Formula & Symmetry & System & Functional & Remark & Result & experimental value \\
\hline
Sr7PbBi2O2 & I4/mmm & no spin & r2SCAN meta-GGA & - & formation enthalpy -1.69 eV atom⁻¹ & - \\
X1-lanthanum oxyorthosilicate & - & - & r2SCAN+U ΔSCF, scaled to measurement & - & E_abs(Ce³⁺, lowest 4f→5d) 3.47 eV & - \\
yttrium iridium germanide Y2Ir2Ge & C2/c & - & r2SCAN meta-GGA & - & crystal density 10.49 g cm⁻³; energy relative to the most stable decomposition products 5 meV per atom; E_coh 6.22 eV atom⁻¹; N(EF) 0.66 per eV per atom & - \\
C3N2Zr8 (221) & C2/m & - & r2SCAN meta-GGA & - & γ_surf 1.80 J/m² & - \\
zircon-type lutetium phosphate & I41/amd & - & G0W0@r2SCAN, before the exciton & - & theoretical fundamental gap from G0W0 without electron–hole interaction 9.23 eV & - \\
hexagonal zinc selenide & - & - & r2SCANh & - & magnetic moment 0.00 Bohr magnetons per atom & - \\
α-boron oxide & P3121 & - & r2SCAN (on a learned potential's structures, which DFT didn't relax again where its forces were small, with any size correction from that potential's own relaxations) & here with no correction for the supercell's size & V_O hopping barrier E_mig for the easiest percolating pathway 1.29 eV & - \\
indium hafnium nitride InHf6N3 & P21/m & (201) face & DFT (PBEsol) & - & γ_surf 1.70 J/m² & - \\
pyrite-type tin dioxide & - & - & the study of doping limits (r2SCAN, against HSE06's band edges) & - & n-type pinning energy below the CBM -2.32 eV; p-type pinning level E_pin − E_VBM 1.30 eV; doping limit (lesser of n-type and p-type) -2.32 eV & - \\
Sc6AsS3 & C2/m & - & r2SCAN meta-GGA & - & theoretical E_gap 0.00 eV & - \\
orthorhombic germanium monosulfide & Pnma & - & r2SCAN+D4 & - & formation enthalpy -0.28 eV atom⁻¹ & formation enthalpy -69 kJ/mol, or -0.358 eV/atom (orthorhombic) \\
Hg2MgSSe2 & Cmc21 & - & r2SCAN+rVV10 & - & crystal density 6.38 g cm⁻³; energy relative to the most stable decomposition products 85 meV per atom; E_coh 2.61 eV atom⁻¹ & - \\
strontium lead niobium oxide Sr5PbNb36O96 & C2 & - & r2SCAN meta-GGA & - & magnetic moment 0.00 Bohr magnetons per atom & - \\
tellurobismuthite (bismuth telluride) & - & - & HSE06 hybrid DFT & - & theoretical minimum vertical gap between the valence and conduction bands 1.06 eV; theoretical band-gap energy (incl. SOC) 0.00 eV & smallest direct gap 0.18 eV, band gap 0.15 eV (rhombohedral tetradymite, spectroscopy) \\
silver ruthenium vanadium fluoride Ag8RuV7F48 & R-3 & - & r2SCAN meta-GGA & the magnetic order is undecided & largest atom-resolved magnetic moment 1.57 μ_B; saturation magnetization 0.04 T; energy change from FM to the most stable non-FM ordering 0.0 meV per magnetic atom & - \\
Sr4Al6O12Te & I-43m & - & r2SCAN meta-GGA & - & bulk modulus 87 GPa & - \\